Computed values

We ran PET-MAD-S 1.6+D3(BJ) (machine-learned potential) on wurtzite-kesterite CZSiS (under biaxial strain of -0.75% in the (001) plane) and found that its volume is 17.5 Å³ per atom. Experimentally, unstrained Cu2ZnSiS4 (Pmn21) has a volume of 18.26 Å³/atom (296 K, diffraction).

When TiHfCSb (P-6m2) is calculated with HSE06, the volume is 15.9 Å³ per atom.